DFT results

antifluorite Mg2Si, (111) biaxial strain, ε = -2% / SevenNet-0+D3(BJ) (machine-learned potential) (remark: without LO-TO splitting) / highest zone-center phonon frequency: 280 cm-1; vs experiment: unstrained Mg2Si (Fm-3m): highest zone-centre phonon = 267 cm⁻¹ (at 300 K)
cubic Cs2NaRhCl6 in Fm-3m / DFT (PBEsol) (remark: without LO-TO splitting) / highest zone-center phonon frequency: 318 cm-1
tetragonal BaAuZnGe2 in I4mm / DFT (PBEsol) (remark: without LO-TO splitting) / highest zone-center phonon frequency: 177 cm-1
YLuV2O8 in I-4, on the lattice of LuInV2O8 / PET-OMat-S (machine-learned potential) (remark: without LO-TO splitting) / highest zone-center phonon frequency: 820 cm-1
trigonal GaAl2P3 in P3m1, (0001) biaxial strain, ε = -3.6% / DFT (PBEsol) (remark: without LO-TO splitting) / highest zone-center phonon frequency: 464 cm-1
CaNi3Al2 in P6/mmm, at 8 GPa / DFT-LDA (remark: without LO-TO splitting) / highest zone-center phonon frequency: 446 cm-1
tetragonal ordered LiIn0.5Ga0.5Se2 in I-4 / r2SCAN meta-GGA (remark: without LO-TO splitting) / highest zone-center phonon frequency: 351 cm-1
cubic SrYAl4 in F-43m, (110) biaxial strain, ε = -1% / r2SCAN meta-GGA (remark: without LO-TO splitting) / highest zone-center phonon frequency: 356 cm-1
rhombohedral MgSe in R3m, uniaxial strain ∥ [1-100]: -1.6% / r2SCAN meta-GGA (remark: doubtful: differences from other cells or methods may come from unequal k-meshes, smearings or other settings; without LO-TO splitting) / highest zone-center phonon frequency: 315 cm-1
HgGa4P4Se in R3m, +1.5% biaxial strain in the (0001) plane, other dimensions held / HSE06 hybrid DFT (remark: without LO-TO splitting) / highest zone-center phonon frequency: 373 cm-1
cubic MgF2 in Pa-3 / PET-OMAD-S (machine-learned potential) (remark: without LO-TO splitting) / highest zone-center phonon frequency: 452 cm-1; vs experiment: MgF2 (P42/mnm): highest zone-centre phonon = 515 cm⁻¹ (polarized Raman scattering at room temperature)
monoclinic KCuH2 in C2/m, uniaxial strain ∥ [001]: +3% / DFT (PBEsol) (remark: without LO-TO splitting) / highest zone-center phonon frequency: 1379 cm-1
orthorhombic RbTe in Pbam / SG4 (remark: without LO-TO splitting) / highest zone-center phonon frequency: 159 cm-1
γ′-Ni3Al in Pm-3m, -1% uniaxial strain along [001] / r2SCAN meta-GGA (remark: without LO-TO splitting) / highest zone-center phonon frequency: 349 cm-1
tetragonal ordered Ti0.5Zr0.5Cu in P4mm / DFT (PBEsol) (remark: without LO-TO splitting) / highest zone-center phonon frequency: 272 cm-1
hexagonal BaCaOS in P6_3mc / r2SCAN meta-GGA (remark: without LO-TO splitting) / highest zone-center phonon frequency: 547 cm-1
triclinic Ge3CO8 in P1, constrained to the Si3CO8 lattice / HSE06 hybrid DFT (remark: without LO-TO splitting) / highest zone-center phonon frequency: 1164 cm-1
D022 VNi3, uniaxial strain ∥ [001]: +0.8% / DFT (PBEsol) (remark: without LO-TO splitting) / highest zone-center phonon frequency: 281 cm-1
orthorhombic CClF3 in Cmc2_1, P = 4 GPa / MACE-MPA-0+D3(BJ) (machine-learned potential) (remark: without LO-TO splitting) / highest zone-center phonon frequency: 1066 cm-1
zinc blende CoN, uniaxial strain ∥ [110]: -4.5% / DFT-LDA (remark: without LO-TO splitting) / highest zone-center phonon frequency: 681 cm-1
tetragonal Rb2CdF2Cl2 in I4/mmm, P = 4.5 GPa / DFT (PBEsol) (remark: without LO-TO splitting) / highest zone-center phonon frequency: 401 cm-1
trigonal InAl5As3Bi3 in P3m1 / SevenNet-l3i5 (machine-learned potential) (remark: without LO-TO splitting) / highest zone-center phonon frequency: 300 cm-1
rhombohedral Y2SbTe in R3m / PET-MAD-S 1.6 (machine-learned potential) (remark: without LO-TO splitting) / highest zone-center phonon frequency: 172 cm-1
tetragonal V5Cr in P4/mmm / HSE06 hybrid DFT (remark: without LO-TO splitting) / highest zone-center phonon frequency: 288 cm-1